{"formula": "PdNi", "sg": "#221", "xc": "SevenNet-l3i5 (machine-learned potential)", "remark": "without LO-TO splitting", "maximum zone-center phonon frequency (no LO-TO splitting) [cm⁻¹]": 224}
{"formula": "Ge5Si", "sg": "P3m1", "case": "+1.5% biaxial strain in the (11-20) plane", "xc": "DFT (PBE)", "remark": "without LO-TO splitting", "maximum zone-center phonon frequency (no LO-TO splitting) [cm⁻¹]": 369}
{"formula": "ordered Mg₀.₅Zn₀.₅S", "sg": "#160", "xc": "DFT (PBEsol)", "remark": "without LO-TO splitting", "maximum zone-center phonon frequency (no LO-TO splitting) [cm⁻¹]": 362}
{"formula": "RuBN₂", "sg": "#187", "xc": "rVV10", "remark": "without LO-TO splitting", "maximum zone-center phonon frequency (no LO-TO splitting) [cm⁻¹]": 991}
{"formula": "YScAlN₃", "sg": "#107", "xc": "DFT (PBE)", "remark": "without LO-TO splitting", "maximum zone-center phonon frequency (no LO-TO splitting) [cm⁻¹]": 744}
{"formula": "Bi₂FeInO₆", "sg": "#146", "xc": "MACE-MPA-0 (machine-learned potential)", "remark": "without LO-TO splitting", "maximum zone-center phonon frequency (no LO-TO splitting) [cm⁻¹]": 576}
{"formula": "Al₂ScN₃", "sg": "#156", "xc": "DFT (r2SCAN)", "remark": "without LO-TO splitting", "maximum zone-center phonon frequency (no LO-TO splitting) [cm⁻¹]": 832}
{"formula": "Li₃As", "sg": "#194", "xc": "DFT (PBEsol)", "remark": "without LO-TO splitting", "maximum zone-center phonon frequency (no LO-TO splitting) [cm⁻¹]": 464}
{"formula": "NiCu₂", "sg": "#139", "case": "-0.8% biaxial strain parallel to (001)", "xc": "MEAM (force field)", "remark": "without LO-TO splitting", "maximum zone-center phonon frequency (no LO-TO splitting) [cm⁻¹]": 243}
{"formula": "Al4SbAs3", "sg": "P-43m", "xc": "DFT (r2SCAN)", "remark": "without LO-TO splitting", "maximum zone-center phonon frequency (no LO-TO splitting) [cm⁻¹]": 393}
{"formula": "PdCo₂", "sg": "#164", "xc": "PET-OMat-S (machine-learned potential)", "remark": "without LO-TO splitting", "maximum zone-center phonon frequency (no LO-TO splitting) [cm⁻¹]": 281}
{"formula": "TaWMoN₃", "sg": "#146", "case": "+1.5% biaxial strain parallel to (0001)", "xc": "PET-MAD-S 1.6 (machine-learned potential)", "remark": "without LO-TO splitting", "maximum zone-center phonon frequency (no LO-TO splitting) [cm⁻¹]": 497}
{"formula": "SiC", "sg": "#194", "case": "+1% uniaxial strain parallel to [112̄0]", "xc": "non-SCC DFTB (tight binding)", "remark": "without LO-TO splitting", "maximum zone-center phonon frequency (no LO-TO splitting) [cm⁻¹]": 1109, "expt.": "unstrained SiC (3-layer polytype, F-43m): highest zone-centre phonon 795 cm⁻¹ (Raman)"}
{"formula": "InGa₃SeS₃", "sg": "#156", "xc": "PBE+D3(BJ)", "remark": "without LO-TO splitting", "maximum zone-center phonon frequency (no LO-TO splitting) [cm⁻¹]": 337}
{"formula": "Ga₂AlSb₃", "sg": "#156", "xc": "DFT (r2SCAN)", "remark": "without LO-TO splitting", "maximum zone-center phonon frequency (no LO-TO splitting) [cm⁻¹]": 329}
{"formula": "ZrN", "sg": "P63/mmc", "case": "+0.5% uniaxial strain along [0001]", "xc": "rev-vdW-DF2", "remark": "without LO-TO splitting", "maximum zone-center phonon frequency (no LO-TO splitting) [cm⁻¹]": 623}
{"formula": "HfZrSi₂Se₈", "sg": "#119", "xc": "MACE-MPA-0 (machine-learned potential)", "remark": "without LO-TO splitting", "maximum zone-center phonon frequency (no LO-TO splitting) [cm⁻¹]": 369}
{"formula": "ordered W₀.₇₅Mo₀.₂₅O₃", "sg": "#75", "case": "-2% biaxial strain parallel to (001)", "xc": "DFT (PBE)", "remark": "without LO-TO splitting", "maximum zone-center phonon frequency (no LO-TO splitting) [cm⁻¹]": 1034}
{"formula": "Mg₂Pb", "sg": "#225", "case": "-1% uniaxial strain parallel to [110]", "xc": "EAM (force field)", "remark": "without LO-TO splitting", "maximum zone-center phonon frequency (no LO-TO splitting) [cm⁻¹]": 159}
{"formula": "HgZnSeTe", "sg": "#160", "case": "+1.2% biaxial strain parallel to (0001)", "xc": "Stillinger-Weber (force field)", "remark": "without LO-TO splitting", "maximum zone-center phonon frequency (no LO-TO splitting) [cm⁻¹]": 288}
{"formula": "IrPt₃Ge₂Si₂", "sg": "#6", "xc": "MACE-MPA-0 (machine-learned potential)", "remark": "without LO-TO splitting", "maximum zone-center phonon frequency (no LO-TO splitting) [cm⁻¹]": 364}
{"formula": "tetradymite-type Sb2SeTe2", "sg": "R-3m", "case": "+1.6% biaxial strain in the (0001) plane", "xc": "PBE+D3(BJ)", "remark": "without LO-TO splitting", "maximum zone-center phonon frequency (no LO-TO splitting) [cm⁻¹]": 173, "expt.": "unstrained Sb2SeTe2 (rhombohedral tetradymite-type, R-3m): highest zone-centre phonon 168 cm⁻¹ (300 K, polarised micro-Raman)"}
{"formula": "1T-SnSe2", "sg": "P-3m1", "case": "+2% biaxial strain in the (0001) plane, other dimensions held", "xc": "PBE+D3(BJ)", "remark": "without LO-TO splitting", "maximum zone-center phonon frequency (no LO-TO splitting) [cm⁻¹]": 232}
{"formula": "Al₃P₂As", "sg": "#44", "xc": "DFT-LDA", "remark": "without LO-TO splitting", "maximum zone-center phonon frequency (no LO-TO splitting) [cm⁻¹]": 437}